{"formula": "(11-20)-oriented hexagonal Ag3Al surface", "sg": "P-6m2, #187", "case": "slab thickness = 5.8 Å", "xc": "DFT (PBEsol)", "surface energy per unit area [J m⁻²]": 1.18}
{"formula": "hexagonal CrV2WN4", "sg": "P-6m2, #187", "case": "neutral W antisite on the Cr site, 32 atoms per supercell, pure elements as reference", "xc": "r2SCAN meta-GGA", "formation energy E_f [eV]": 0.06}
{"formula": "NiSi2", "sg": "Fm-3m", "case": "Bi substituting for Ni, 1 in 16", "xc": "HSE06 hybrid DFT", "mean density of states in a window of roughly ±0.4 eV centred on EF [states/eV per atom]": 0.248}
{"formula": "trigonal Ag8Cu", "sg": "P-31m, #162", "xc": "r2SCAN meta-GGA", "cell parameter a [Å]": 4.967, "length of lattice vector c [Å]": 7.031, "crystallographic density Dx [g/cm³]": 10.24, "average distance from each atom to its closest neighbor [Å]": 2.836, "shortest interatomic distance d_min [Å]": 2.832}
{"formula": "SrCu2SiS4", "sg": "I-42m", "case": "Sb substituting for Si, 1 in 4", "measured": "undoped SrCu2SiS4 (P3121): band gap 3.04 eV (powder, 295 K, diffuse reflectance)", "xc": "HSE06 hybrid DFT", "theoretical largest spacing between adjacent energy levels near the Fermi level [eV]": 1.630, "theoretical highest occupied to lowest unoccupied eigenvalue gap [eV]": 0.000}
{"formula": "monoclinic MnAlTe4", "sg": "P2/m, #10", "case": "isolated sheet, thickness 1 layer", "xc": "optB88-vdW", "theoretical electronic band gap [eV]": 0.00}
{"formula": "Fe8Al2Si", "sg": "C2/m", "case": "(001) surface, 5.3 Å film", "xc": "r2SCAN meta-GGA", "workfunction [eV]": 3.82}
{"formula": "tetragonal InGa2AlSb4", "sg": "P-4m2, #115", "case": "neutral Al antisite on the Sb site (next to 2 Ga and 2 In), 32 atoms per supercell, pure elements as reference", "xc": "MACE-MPA-0+D3(BJ) (machine-learned potential)", "formation energy E_f [eV]": 1.11}
{"formula": "tetragonal ZrTa2Si2", "sg": "P4/mbm, #127", "case": "W replacing Zr, 1 out of 6", "xc": "r2SCAN meta-GGA", "cell parameter a [Å]": 6.830, "length of lattice vector c [Å]": 3.482, "⟨d⟩ from the doped site to its 4 NNs [Å]": 2.644, "volume change per atom [%]": -1.481}
{"formula": "(010)-oriented monoclinic TiMo8 surface", "sg": "C2/m, #12", "case": "slab thickness = 4.4 Å", "xc": "N12", "remark": "doubtful: it includes the strain energy of another functional's geometry", "surface energy per unit area [J m⁻²]": 2.95}
{"formula": "rhombohedral Mg4Ag3Sn", "sg": "R-3m, #166", "case": "neutral Ag antisite on the Mg site (next to 7 Ag, 6 Mg and 1 Sn), 32 atoms per supercell, pure elements as reference", "xc": "r2SCAN meta-GGA", "formation energy E_f [eV]": 0.41}
{"formula": "Hf3SnSe6Te2", "case": "Br replacing Te (next to 3 Hf) in a sheet, 1 out of 6", "xc": "HSE06 hybrid DFT", "remark": "doubtful: it includes the strain energy of another functional's geometry", "substitution energy [eV]": -1.21}
{"formula": "(110)-oriented tetragonal VRuGa surface", "sg": "I4mm, #107", "case": "slab thickness = 10.6 Å", "xc": "HSE06 hybrid DFT", "theoretical electronic band gap [eV]": 0.00}
{"formula": "LaN2", "sg": "C2/c", "case": "(010) surface, 6.1 Å film", "xc": "r2SCAN meta-GGA", "surface energy per unit area [J m⁻²]": 1.09}
{"formula": "monoclinic Sc5GeS5", "sg": "C2/m, #12", "case": "Cl replacing S (site 2 of 3), 1 out of 20", "xc": "DFT-LDA", "remark": "doubtful: it includes the strain energy of another functional's geometry", "substitution energy [eV]": 0.43}
{"formula": "triclinic Cs2AuCuSeS", "sg": "P1, #1", "xc": "HSE06 hybrid DFT", "bulk modulus B0 [GPa]": 14}